Calculated properties

Task: estimate the HSE06 hybrid DFT result for zinc-blende Sn0.5Si0.5.
Answer: theoretical band gap 1.12 eV

Task: estimate the DFT (PBE) result for Na2PdH4 [#139].
Answer: theoretical band gap 2.24 eV

Task: estimate the r2SCAN meta-GGA result for a (100) slab of NbWSi4 [#12] (8.0-Å-thick slab).
Answer: theoretical band gap 0.00 eV

Task: estimate the rVV10 result for a (11-20) slab of ZnPbNP [#156] (7.5-Å-thick slab).
Answer: theoretical band gap 0.00 eV

Task: estimate the r2SCAN meta-GGA result for a (100) slab of Ga2AlSb3 [#119] (4.4-Å-thick slab).
Answer: theoretical band gap 1.26 eV

Task: estimate the HSE06@PBE result for a (11-20) slab of ordered Mg0.5Zn0.5O [#160] (8.1-Å-thick slab).
Answer: theoretical band gap 3.68 eV
Experiment gives Mg0.5Zn0.5O (alloy) a band gap of 4.5 eV (film, metastable solid solution).

Task: estimate the HSE06@PBE result for a (001) slab of rutile-type ZrO2 (8.2-Å-thick slab).
Answer: theoretical band gap 4.98 eV
Experimentally, bulk ZrO2 (phase not stated) has a band gap of 5.8 eV (indirect).

Q: What does r2SCAN+D3(BJ) give for ordered In0.5Ga0.5Se [#156]?
A: The theoretical band gap is 0.77 eV.

Q: What does DFT-LDA give for a (100) slab of Zr2Au [#139] (9.9-Å-thick slab)?
A: The theoretical band gap is 0.00 eV.

Task: estimate the HSE06@PBE result for a (010) slab of Au2S3 [#43] (10.8-Å-thick slab) (remark: doubtful: the step to a band edge, which was taken from another method's bands, may not hold here).
Answer: theoretical band gap 1.02 eV

Q: What does DFT (PBEsol) give for a (010) slab of TaAsO [#14] (8.4-Å-thick slab)?
A: The theoretical band gap is 0.00 eV.

Task: estimate the HSE06@PBE result for CdCl2 [#166].
Answer: theoretical band gap 4.71 eV
In experiments on CdCl2 (R-3m), the band gap is 6.4 eV (single crystal, near-normal-incidence reflectance).